Calculated properties

- zinc-blende SiGe (F-43m): AM05 calculated energy band gap 0.53 eV; vs lab value: Si0.5Ge0.5 (alloy, amorphous): optical gap = 1.43 eV (film, hydrogenated a-Si,Ge:H, about 50 at.% Ge, magnetron sputtered, Tauc plot)
- C5Si3Ta3 (Cm), biaxial ε_∥ = +1%, (001) plane: PBEsol distance from Si to its farthest first-shell neighbor 2.114 Å, (001) out-of-plane strain -0.504 %
- InGa2Al3N6 (P3m1), -1.6% biaxial strain in the (10-10) plane: PET-OMat-S+D3(BJ) (machine-learned potential) elastic strain energy 6.827 meV per atom, average of the two in-plane principal stresses (tension taken as positive) -5.995 GPa
- Sc4Se3Te3 (C2): MS2 cell volume per atom 27.0 Å³/atom
- Hf3N4Nb (P4/mmm): MACE-MPA-0 (machine-learned potential) bulk modulus K 286 GPa
- MoS4Se4W3 (Pm): PBE+D3(BJ) a-axis length 5.567 Å, b-axis length 3.216 Å, lattice constant c 12.47 Å, density 8.117 g/cm³, mean nearest-neighbor separation 2.447 Å, angle between the a and c axes of the conventional cell 90.01 °
- Fe3Mn2Pd7 (Fmmm): PET-OMat-S (machine-learned potential) (remark: not the ground state; without LO-TO splitting) top zone-centre optical mode 226 1/cm
- Hf3O10Zr2 (I4/mmm), biaxial ε_∥ = +1.5%, (001) plane: r2SCAN elastic strain energy 9.272 meV per atom, average of the two in-plane principal stresses (tension taken as positive) 9.439 GPa
- geikielite (MgTiO3) (R-3): rigid-ion Morse (force field) (remark: without LO-TO splitting) top zone-centre optical mode 797 1/cm; vs lab value: highest zone-centre phonon = 714 cm⁻¹ (powder, 293 K, Raman spectroscopy)
- In2SSe (Pmn21), at p = 6 GPa: GLLB-SC harmonic mean of the directional hole effective masses 0.244 m0
- Se5Te3W4 (P3m1), biaxial ε_∥ = -2.4%, (0001) plane: PBE0@PBE calculated energy band gap 1.69 eV
- InGa (Aem2): LDA cell volume per atom 22.9 Å³/atom
- β-CSi, biaxial ε_∥ = +1%, (111) plane: GW (G0W0 from PBE) calculated direct band gap 5.512 eV; vs lab value: unstrained CSi (3C, F-43m): smallest direct gap = 6.0 eV (298 K)
- GeInScTe4, two-dimensional structure: PBE density of states within about 0.2 eV of the Fermi energy 0.440 states/eV per atom
- MgN2Sn (R3m), +3% (11-20) biaxial strain, out-of-plane dimension fixed: LDA (remark: without LO-TO splitting) top zone-centre optical mode 636 1/cm
- Sc3InN4 (C2/m), C2/m order with 42% unlike pairs: r2SCAN ΔE relative to the C2/m ordered structure (46% unlike pairs) 3.119 meV per atom